DFT results

Calculations on In₃Al₂As₂Sb₃ in #44 with PBE (remark: without LO-TO splitting) yield a highest zone-center phonon frequency of 315 cm⁻¹. Calculations on Sn₃SSe₅ in #8 with PET-OMAD-S+D3(BJ) (machine-learned potential) yield a volume of 23 Å³ per atom. Calculations on a (110)-oriented surface of ZB indium phosphide (d_slab = 12.6 Å) with HSEsol yield an electron affinity of 4.0 eV. As measured, it has an electron affinity of 4.38 eV (single crystal, (110) face, photoelectric threshold minus gap). Calculations on a two-dimensional (2D) nanosheet of 4H-tin disulfide (1L) with PBE+D3(BJ) yield an ionization potential of 6.8 eV. Measurements on SnS2 (P-3m1) find an ionisation energy of 6.44 eV (single crystal, 300 K, slight surface contamination, possible band bending, XPS). Calculations on a neutral arsenic-on-gallium antisite (AsGa) in zinc-blende gallium arsenide (periodic cell with 54 atoms) with PBE (remark: doubtful) yield a net spin moment of the cell of 0.250 μB and a largest spin moment on one atom of 0.019 μB. With LAK, we obtain for a (0001)-oriented surface of alpha-quartz silica (d_slab = 9.1 Å) (remark: doubtful: it includes the strain energy of another functional's geometry) a surface energy of 2.6 J/m². In the lab, SiO2 (quartz, P3121) shows a mean surface energy of 0.78 J/m² (powder). With PBEsol, we obtain for a (111)-oriented film of Ni₃Fe (thickness of about 8 Å, with substitution of the outermost Ni by Pt) (remark: doubtful) a work function of 5.5 eV. Calculations on a (112̄0)-oriented surface of MgZnPI in #156 (d_slab = 8.5 Å) with HSE06 yield an ionization potential of 6.1 eV. Calculations on a sheet of Cu2ReBr6 in R-3 (2 layers) with rev-vdW-DF2 yield a mean distance to the nearest neighbour of 2.391 Å, a height between the outermost atoms of 9.131 Å and a mean spacing of the layers of 6.105 Å. With r2SCAN, we obtain for antifluorite potassium oxide in #225 a volume of 21 Å³ per atom. When it is measured, the volume is 22.22 Å³/atom (diffraction). Calculations on the (010) surface of Ca2WN2 in C2/m (10.3 Å film) with PBE yield a mean distance to the nearest neighbour of 2.121 Å, a distance between the film's outermost nuclei of 7.753 Å and a shortest distance between two atoms of 1.878 Å. With PBE, we obtain for a neutral gallium-on-indium antisite (GaIn) (site 1 of 3) in In₃Ga₂Al₃N₈ in #156 (periodic cell with 48 atoms) a mean outward shift of the defect site's first shell of neighbours of -0.160 Å and a largest shift of a host atom of 0.182 Å. Calculations on the (010) surface of Li3Al2GaO6 in C2/m (12.8 Å film) with HSE06@PBE yield a computed band gap of 5.2 eV. Calculations on W₂Mo₅ in #12 with PBEsol yield a volume of 15 Å³ per atom. Calculations on a (010)-oriented surface of m-zirconia (d_slab = 10.4 Å) with PBE yield an ionization potential of 3.6 eV. Calculations on a (110)-oriented surface of VNiSi in #216 (d_slab = 9.6 Å) with MACE-MPA-0 (machine-learned potential) yield a surface energy of 1.9 J/m².